Task: estimate the HSE12s result for Ba4Mg2PdAuSn4 (Imm2).
Answer: volume per atom 33.5 A^3/atom

Task: estimate the PBEsol result for In4AlNSb4 (R3m).
Answer: volume per atom 29.6 A^3/atom

Task: estimate the PET-OMat-S (machine-learned potential) result for Mg4CuAl (#97).
Answer: volume per atom 19.6 A^3/atom

Task: estimate the r²SCAN result for SnGe2C (R3m).
Answer: volume per atom 19.4 A^3/atom

Q: What does GAM give for Ga3Al3P2Sb4 (#156) (+1.5% uniaxial strain along [11-20])?
A: The volume per atom is 27.7 A^3/atom.

Task: estimate the PBEsol result for Mg2Pb3 (#166).
Answer: volume per atom 26.7 A^3/atom

Q: What does PBEsol give for YInSe2 (#166)?
A: The volume per atom is 27.2 A^3/atom.

Q: What does PET-MAD-S 1.6 (machine-learned potential) give for Rb2NbSeBr4Cl (I4mm)?
A: The volume per atom is 31.9 A^3/atom.

Q: What does r2SCAN+D3(BJ) give for YLu2F3Br6 (C2/m) (-0.5% uniaxial strain along [001])?
A: The volume per atom is 27.7 A^3/atom.

Q: What does MACE-MPA-0 (machine-learned potential) give for MoPd6Zn (#123)?
A: The volume per atom is 15.2 A^3/atom.

Task: estimate the PBEsol result for TaRhCoZn (#119).
Answer: volume per atom 13.4 A^3/atom

Task: estimate the PBEsol result for Ti4Fe (#87) (+0.8% biaxial strain in the (001) plane).
Answer: volume per atom 15.0 A^3/atom

Task: estimate the HSE06 result for MgRhZn (#38).
Answer: volume per atom 14.7 A^3/atom

Q: What does PBEsol give for Pb4ZnS3Se2 (#160)?
A: The volume per atom is 24.6 A^3/atom.

Q: What does PBEsol give for Y3Ru2In (#123) (-1% biaxial strain in the (110) plane)?
A: The volume per atom is 21.0 A^3/atom.

Q: What does r²SCAN give for Au3SnSb2 (Fmmm)?
A: The volume per atom is 23.2 A^3/atom.

Task: estimate the EAM (force field) result for NiAuAg2 (#160).
Answer: volume per atom 15.8 A^3/atom

Q: What does LDA give for ordered Si0.25Ge0.75 (#160)?
A: The volume per atom is 21.2 A^3/atom.

Task: estimate the HSE06 result for ordered Sc0.75Al0.25N (#221) (+4.5% biaxial strain in the (001) plane).
Answer: volume per atom 11.4 A^3/atom

Q: What does r2SCAN+D3(BJ) give for SiSe2 (silicon diselenide) (#164)?
A: The volume per atom is 21.5 A^3/atom.
Experiment gives SiSe2 (Ibam) a volume of 28.25 Å³/atom (diffraction).

Q: What does r2SCAN+SOC give for SrAl2 (#141)?
A: The volume per atom is 27.6 A^3/atom.

Task: estimate the PBEsol result for rock-salt indium monotelluride.
Answer: volume per atom 29.2 A^3/atom
In experiments on it, the volume is 29.22 Å³/atom (diffraction).

Task: estimate the LDA result for Xe (xenon) (#223).
Answer: volume per atom 53.3 A^3/atom

Task: estimate the r2SCAN+D3(BJ) result for W3MoS5Se3 (#156).
Answer: volume per atom 18.9 A^3/atom